DFT results

According to B3PW91, ordered MgTe0.2Se0.8 [Immm] (+1% biaxial strain in the (100) plane) has a computed electronic band gap of 1.97 eV.
According to HSE06+D3, C6H2Br2N2O [P212121] (at 2 GPa) has a computed electronic band gap of 2.73 eV.
At the HSE level, W [Fd-3m] (+0.75% biaxial strain in the (001) plane) shows a computed electronic band gap of 0.00 eV. Measurements on unstrained W (phase not stated) find a band gap of 0 eV (a metal, no gap).
According to HSE06+D3, carbon dioxide (CO2) [Pbcn] has a computed electronic band gap of 8.34 eV.
According to HSE, MgBa2S3 [P-3m1] has a computed electronic band gap of 2.95 eV.
According to r²SCAN, Cu3Ag5 [Amm2] (+1.6% uniaxial strain along [010], other dimensions held) has a computed electronic band gap of 0.00 eV.
According to MGGAC, ordered W0.25Mo0.75Se2 [P-6m2] has a computed electronic band gap of 1.09 eV.
According to r²SCAN, CoCr [Pm-3m] has a computed electronic band gap of 0.00 eV.
At the HSE06+D3 level, C10H22 [P-1] (at 1.5 GPa) shows a computed electronic band gap of 8.19 eV.
According to HSE, γ-MgH2 [Pbcn] has a computed electronic band gap of 4.73 eV.
At the GGA-PBEsol level, MnRb2H4 [I4/mmm] (on the lattice of Rb2MgH4) shows a computed electronic band gap of 0.00 eV.
At the LDA level, ordered Ta0.5Nb0.5N [Imm2] (-3% biaxial strain in the (001) plane) (remark: doubtful: the gap is so narrow that the bands may be crossed or inverted) shows a computed electronic band gap of 0.03 eV.
At the DD-RSH-CAM level, Cs2HfClBr5 [I4mm] shows a computed electronic band gap of 5.85 eV.
According to HSE06+D3, MoSe2 [P-6m2] (at 0.5 GPa) has a computed electronic band gap of 1.80 eV. Experiment gives MoSe2 (P-6m2) an optical gap of 1.56 eV (film, 1 layer, micro-photoluminescence peak).
At the HSE level, ordered In0.5Al0.25Ga0.25Se [P1] (+1.6% biaxial strain in the (010) plane, other dimensions held) shows a computed electronic band gap of 0.82 eV.
At the PBEsol+SOC level, ZnCo3Ca2 [R-3m] shows a computed electronic band gap of 0.00 eV.